{"compound": "Mg2AgZn", "space_group": "Fm-3m", "system": "(110) surface, 14.1 Å film", "method": "DFT-PBE", "near-Fermi-level density of states (DOS, window half-width ≈ 0.2 eV) [states/eV per atom]": 0.344}
{"compound": "ordered Ga0.2Al0.8As0.6Sb0.4", "space_group": "R3m, rhombohedral", "method": "MACE-MPA-0 (machine-learned potential)", "min. optical phonon freq. at Γ (imag. as negative) [cm⁻¹]": 39.21}
{"compound": "InAl5TeSe3S2", "system": "two-dimensional (2D) nanosheet", "method": "DFT (LDA)", "remark": "doubtful", "conduction band minimum below the vacuum level [eV]": 4.08}
{"compound": "phenacite-type Ge3N4 (0001)", "system": "4.6-Å-thick slab", "method": "DFT-PBEsol", "mean nearest-neighbor separation [angstrom]": 1.804, "z_max − z_min of the slab's atomic positions [angstrom]": 3.886, "shortest interatomic contact [angstrom]": 1.750}
{"compound": "theta-Al2O3 (001)", "system": "10.9-Å-thick slab", "method": "r2SCAN+D4", "remark": "doubtful: it includes the strain energy of another functional's geometry", "surface energy [J/m2]": 1.90, "experimental value": "Al2O3 (phase not stated): mean surface energy = 0.9 J/m²"}
{"compound": "NbTl3Se4", "space_group": "I-43m, cubic", "method": "DFT-r2SCAN", "m_e* [m₀]": 1.20}
{"compound": "rock-salt ZnO (110)", "system": "15.1-Å-thick slab", "method": "DFT-HSE06", "IP [eV]": 6.18, "experimental value": "ZnO (P63mc): ionisation energy = 7.7 eV (hole-blocking layer, quoted as HOMO level)"}
{"compound": "ordered Hf0.5Zr0.5GeS", "space_group": "P4mm, tetragonal", "method": "TPSS", "remark": "doubtful", "near-Fermi-level density of states (DOS, window half-width ≈ 0.4 eV) [states/eV per atom]": 0.196}
{"compound": "ordered In0.4Ga0.4Al0.2As (11-20)", "space_group": "R3m, rhombohedral", "system": "4.2-Å-thick slab", "method": "DFT (LDA)", "remark": "doubtful: it includes the strain energy of another functional's geometry", "surface energy [J/m2]": 0.60}
{"compound": "GaP (110)", "system": "15.6-Å-thick slab", "method": "PBE+D3(BJ)", "conduction band minimum below the vacuum level [eV]": 4.16, "experimental value": "electron affinity = 3.74 eV ((110) face, photoemission ionisation energy less the band gap)"}
{"compound": "rutile TiO2", "system": "neutral Ti vacancy, 24-atom supercell", "method": "DFT-PBEsol", "remark": "doubtful: the moment doesn't fit the electron count, so bands are partly filled on this k-mesh", "total spin magnetic moment of the cell [μB]": 3.84, "largest local magnetic moment (spin contribution) [μB]": 0.743}
{"compound": "Ti2HfCN2", "space_group": "Imm2", "system": "(010) surface, 4.3 Å film", "method": "DFT-r2SCAN", "WF [eV]": 2.58}
{"compound": "Sc2LaS3", "space_group": "Immm, orthorhombic", "method": "AM05", "remark": "doubtful: it includes the strain energy of another functional's geometry", "mixing energy relative to LaS and ScS in the Fm-3m structure [meV per atom]": 83.80}
{"compound": "ZnSnAs2", "space_group": "P-4m2", "method": "PBEsol+D3", "calculated highest occupied to lowest unoccupied eigenvalue gap [eV]": 0.000}
{"compound": "Fe3Mn3SbP2", "space_group": "P-6, hexagonal", "method": "MACE-MPA-0 (machine-learned potential)", "θ_D^el [K]": 369.3}
{"compound": "Ir2P (111)", "space_group": "Fm-3m, cubic", "system": "6.5-Å-thick slab", "method": "PET-OMAD-S (machine-learned potential)", "surface energy [J/m2]": 2.28}
{"compound": "CoFe", "system": "(010) film, about 10 Å thick ({110} on the underlying cubic axes), with Cu for the outermost Fe", "method": "PW91", "net magnetic moment μ [Bohr magnetons per atom]": 1.65}
{"compound": "WNbTa4C2N4", "space_group": "Imm2, orthorhombic", "method": "DFT-PBE", "density [g/cm³]": 12.85, "mean nearest-neighbor separation [angstrom]": 2.086, "lattice parameter a [angstrom]": 5.832, "lattice parameter b [angstrom]": 9.201, "c-axis lattice parameter [angstrom]": 5.206, "average distance from Nb to its 3 nearest neighbors [angstrom]": 2.060}
{"compound": "L10 AgAu (101)", "system": "9.6-Å-thick slab", "method": "DFT-PBEsol", "WF [eV]": 4.94}
{"compound": "Pd2SrGe2", "space_group": "I4/mmm, tetragonal", "system": "neutral Ge vacancy, 25-atom supercell", "method": "DFT-PBE", "average nearest-neighbor outward relaxation at the defect site [angstrom]": 0.274, "displacement d_max of the most displaced host atom [angstrom]": 0.333}
{"compound": "Rb2SiF6 (110)", "space_group": "Fm-3m, cubic", "system": "6.1-Å-thick slab", "method": "DFT-r2SCAN", "surface energy [J/m2]": 0.21}
{"compound": "3R-MoS2", "system": "two-dimensional (2D) nanosheet, 1-layer-thick film", "method": "r2SCAN+D3(BJ)-ATM", "formation energy [eV/atom]": -1.01}
{"compound": "Ge", "space_group": "P-3m1, trigonal", "system": "neutral O at an interstitial site, 36-atom supercell", "method": "DFT (LDA)", "calculated highest occupied to lowest unoccupied eigenvalue gap [eV]": 0.000}
{"compound": "ordered In0.5Ga0.5P0.75As0.25", "space_group": "Cmm2, orthorhombic", "system": "substitutional Te impurity at the As site, on 1 of 4 sublattice sites", "method": "DFT-PBE", "calculated max. energy gap near E_F [eV]": 0.334, "calculated highest occupied to lowest unoccupied eigenvalue gap [eV]": 0.000}